First-principles data

Compound  Space group  System  Functional  Remark  Calculated band gap [eV]  experiment
LaLuAl2O6  Imm2  -  DFT (PBEsol)  -  4.3  -
TiTaNbMo3  Cmm2  shear strain of +2.25% between the [001] and [010] directions  rSCAN  -  0.0  -
SbNbSe4  Cmmm  -  DFT (r2SCAN)  -  0.0  -
Ti3Zn  Pmm2  -0.75% biaxial strain in the (001) plane  WC  -  0.0  -
Ni3Sb  Fm-3m  using the Ni3Al cell parameters  DFT (PBEsol)  -  0.0  -
α-trisilicon tetranitride  -  -1% isotropic strain within the (10-10) plane  HSE06@PBE  -  6.0  unstrained Si3N4 (P31c): optical gap 5.6 eV (powder, diffuse reflectance edge)
YScTa2O8  P2  -  HSEsol  -  5.7  -
Ga3AsSb2  I-4m2  -  PBEsol+D3(BJ)  doubtful: so small a gap may close between the k-points  0.1  -
ordered In0.5Ga0.5P  P3m1  -0.8% isotropic strain within the (0001) plane  DFT (LDA)  -  0.3  unstrained In0.5Ga0.5P (alloy, F-43m): band gap 1.9 eV (298 K, direct, random alloy (disordered Ga/In))
cubic perovskite YAlO3  Pm-3m  -  GW (G0W0@PBE)  -  4.6  -
Al2Ga2NP3  R3m  under 3 GPa pressure  PBEsol+D3(BJ)  -  0.0  -
Si2CGe  R3m  +1% isotropic strain within the (0001) plane  DFT (PBE)  -  0.0  -
YPbAsI2  P-6m2  -  hybrid DFT (HSE06)  -  1.2  -
Sn3SeTe2  P-3m1  at 4 GPa  PBE0  doubtful: the step to a band edge, which was taken from another method's bands, may not hold here  0.4  -
RbCaBr2I  Pmma  using the CsCaBr2I cell parameters  HSE06@PBE  -  4.4  -
ordered RuGe0.25Si0.75  R3  ε_biax = +3.6% in the (11-20) plane, all other strains zero  DFT (PBE)  doubtful: the gap is so narrow that the bands may be crossed or inverted  0.1  -
CdPbP2  P-4m2  under 2 GPa pressure  DFT (PBEsol)  -  0.0  -
Ga5AlP6  Cm  +2% isotropic strain within the (001) plane  DFT (PBE)  -  1.3  -
Cs2SnBr3I3  Fmm2  +1.2% isotropic strain within the (100) plane  HSE06@PBE  -  1.3  unstrained Cs2SnBr3I3 (cubic, Fm-3m): band gap 1.43 eV
bismuth trisulfide  -  free-standing 2D crystal, using the Bi2Se3 cell parameters  HSE06@PBE  -  1.8  -
Ba3Zr2O7  I4/mmm  -  DFT (PBE)  -  3.2  -
WCr3N4  P-6m2  -  DFT (PBEsol)  doubtful  0.0  -
InBP2  R3m  under 1.5 GPa pressure  DFT (PBEsol)  -  0.0  -
orthorhombic barium difluoride  Pnma  -  HSE06@PBE  -  9.4  BaF2 (fluorite, Fm-3m): band gap 10.59 eV (low temperature)
MnFeAgGe  F-43m  -  DFT (LDA)  -  0.0  -
Ga2AlN3  P3m1  shear strain of +4.5% between the [1-100] and [0001] directions  PBE0@PBE  -  4.0  Ga2AlN3 (alloy, P63mc): band gap 4.09 eV (film, photoluminescence peak)
ordered TiSi0.25Ge0.75  Cm  -  PBE+rVV10L  -  0.0  -
Ca3SSe2  P-6m2  ordered P-6m2 structure with 19% unlike-atom pairs  HSE06@PBE  -  3.0  -
scandium orthoniobate  P-4m2  under 6 GPa pressure  DFT (PBE)  -  1.9  ScNbO4 (monoclinic wolframite-type, P2/c) at ambient pressure: band gap 4.8 eV (powder, UV-vis diffuse reflectance)
FeCo3  Pm-3m  -  DFT (LDA)  -  0.0  -
In3Al3P2Sb4  P3m1  under 2 GPa pressure  DFT (PBEsol)  -  0.0  -
tetragonal perovskite potassium metaniobate  -  uniaxially strained by +2% along [100]  DFT (PBE)  -  1.5  -